Simulation summary

monoclinic Ge5SiP6 [Cm], 2D sheet, 1L by HSE06@PBE => electron affinity 3.64 eV
alpha-GeS, 2D sheet, 3 layers thick by HSE06 => electron affinity 3.24 eV; vs expt.: GeS (Pnma): electron affinity 4.11 eV (photoemission ionisation energy minus band gap)
monoclinic W3S4Se2 [Cm], 2D sheet, 1L by HSE06 (remark: doubtful: the step to a band edge, which was taken from another method's bands, may not hold here) => electron affinity 3.73 eV
AlN (aluminum nitride), (110) surface slab, roughly 11 Å in thickness, outermost Al sites occupied by Ga by PW91 => calculated band gap 2.49 eV
AgBiS2 [R-3m], (11-20) surface, 4.1 Å film by PBEsol+D3(BJ) => ionization energy 5.36 eV
rhombohedral BiSb3Se6 [R3m] by PBE+D3(BJ) => lattice constant a 4.054 Å, lattice constant c 56.28 Å
Al3As2Sb [Cm], Zn substituting for Al (next to 3 As and 1 Sb), 1 in 15 by PBE => substitution energy 0.83 eV
2H-MoSSe [P63mc], Br substituting for S, 1 in 8 by r2SCAN+D3(BJ) (remark: doubtful: the moment doesn't fit the electron count, so bands are partly filled on this k-mesh) => calculated widest gap near the Fermi level 0.466 eV, calculated gap between filled and empty levels 0.000 eV; vs expt.: MoSSe (P3m1): optical gap 1.78 eV (film, 1 layer, 0 K, photoluminescence of the neutral exciton)
D024 Ni3Ti by PBEsol => density of states within about 0.4 eV of the Fermi level 0.287 states/eV per atom
ScN [I4/mmm], neutral N vacancy, under -3% of biaxial strain in the (001) plane, 32-atom cell, N-rich by PBE+rVV10L (remark: doubtful: it includes the strain energy of another functional's geometry) => formation energy 3.53 eV
diamond-cubic Ge by GFN1-xTB (tight binding) => volume 24.4 Å³ per atom; vs expt.: volume 22.63 Å³/atom (298 K, diffraction)
monoclinic TiTa2Nb2N5 (titanium tantalum niobium nitride) [C2/m], O(N) center (next to 2 Nb, 3 Ta and 1 Ti), x_O = 20% by LDA+U => density of states within about 0.4 eV of the Fermi level 0.344 states/eV per atom
tetragonal KBi2 intermetallic [I41/amd], Sr(K) center, 25% Sr doping, +3.6% biaxial strain in the (001) plane by PBEsol (remark: doubtful) => density of states within about 0.4 eV of the Fermi level 0.451 states/eV per atom
rock-salt YSe [Fm-3m], (001) surface, 8.5 Å film by PBE => work function 2.70 eV
rhombohedral Bi(11-20) surface, film 4.6 angstroms in thickness by MACE-MPA-0 (machine-learned potential) => surface energy 0.24 J/m²; vs expt.: Bi (phase not stated): mean surface energy 0.5 J/m² (513 K)
Sn3Ge3N8 [Pm] by PBE => calculated widest gap near the Fermi level 0.818 eV, calculated gap between filled and empty levels 0.818 eV
cubic ZnCdAl4O8 (zinc cadmium aluminum oxide) [F-43m], neutral Cd(Al) center, 28-atom supercell by revPBE (remark: doubtful) => calculated widest gap near the Fermi level 2.658 eV
orthorhombic MgZnO2 (magnesium zinc oxide) [Cmmm], (0 1 0)-oriented surface, film 11.6 angstroms in thickness by PBE => work function 5.15 eV
rhombohedral K2Ba3Sr3 intermetallic [R3m] by PET-OMAD-S (machine-learned potential) => formation energy 0.09 eV per atom
orthorhombic Ge2NBr [Pmn21], 2D sheet, 2 layers thick by LDA => calculated band gap 0.97 eV
CuPt-ordered AlInP2(11-20) surface [R3m], film 16.2 angstroms in thickness by HSE06 => calculated smallest direct gap 2.293 eV; vs expt.: Al0.5In0.5P (alloy, F-43m): smallest direct gap 2.69 eV (film, 5 K)
tetragonal RhO2 (rhodium oxide) [P42/mnm], Sb(Rh) center, substituted fraction x = 1/8 by PBE => substitution energy -1.52 eV
orthorhombic PdSi(0 0 1) surface, film 15.2 angstroms in thickness by SevenNet-0 (machine-learned potential) => surface energy 1.13 J/m²
monoclinic MgNaBO3 [C2/c], Pb(Na) center, substituted fraction x = 1/6 by LAK (remark: doubtful: it includes the strain energy of another functional's geometry) => substitution energy 4.29 eV